We ran r²SCAN+rVV10 on a (112)-oriented surface of La4Zn2O [I4/mmm, No. 139] and found that its work function is 3.3 eV. When Nb2Te [P4/nmm, No. 129] is calculated with DFT (r2SCAN), the spin polarisation of the current, negative for the minority spin is 0.00 %, the lowest plasma frequency of any direction is 1.81 eV, the highest plasma frequency of any direction is 2.74 eV, the resistivity times mean free path is 24.5 10⁻¹⁶ Ω m², the resistivity times mean free path, along the best axis is 21.7 10⁻¹⁶ Ω m² and the resistivity times mean free path, along the worst axis is 33.0 10⁻¹⁶ Ω m². When Ga2Se3 (F-43m) is measured, the Young's modulus is 60.5 GPa (Berkovich nanoindentation). When beta-Ga2Se3 [Cc] is calculated with DFT (r2SCAN), the shear modulus is 23 GPa and the Young's modulus is 57 GPa. We ran DFT (r2SCAN) on a (110)-oriented surface of Ba6Sr2Ni [Fm-3m, No. 225] and found that its surface energy is 0.3 J/m². When pyrite-type ZnSe2 [Pa-3, No. 205] is calculated with r²SCAN+rVV10, the Debye mean of the sound speeds is 2.60 km/s, the highest sound speed in any direction is 4.65 km/s, the lowest sound speed in any direction is 1.88 km/s, the acoustic impedance of a polycrystal is 26.2 MRayl and the least lattice thermal conductivity at 300 K by Cahill's model is 0.63 W/(m K). When ScAlO3 perovskite is calculated with Boltzmann equation in r²SCAN, the share of the lattice thermal conductivity that is tunnelling between modes at 300 K by the Boltzmann equation in r2SCAN is 5.52 %, the ratio of the best direction's lattice thermal conductivity to the worst's at 300 K by the Boltzmann equation in r2SCAN is 1.16, the lattice thermal conductivity in its worst direction at 300 K by the Boltzmann equation in r2SCAN is 10.87 W/(m K), the mean width of the phonons, as a share of their frequency, at 300 K by the Boltzmann equation in r2SCAN is 1.21 % and the mean lattice thermal conductivity in r2SCAN at 300 K is 11.7 W/(m K). When Ba2SbBr [R-3m] is calculated with perturbation theory (r²SCAN), the electronic permittivity, as AMSET was given it is 6.0. When a (301)-oriented surface of LiScGeO4 [Pnma, No. 62] is calculated with DFT (r2SCAN), the surface energy is 1.2 J/m².